crystal; symmetry; observed; method; local spin moment on Ru [Bohr magnetons]
9R-BaRuO3; -; -; revPBE+D3; 0.62
pyrite-type RuO2; -; -; LAK; 0.96
Ba4Ru3O10; Cmce; ordered moment = 1 μB (for Ru, neutron powder diffraction); HSEsol; 1.18
layered perovskite Sr2RuO4; I4/mmm; -; RPBE; 0.63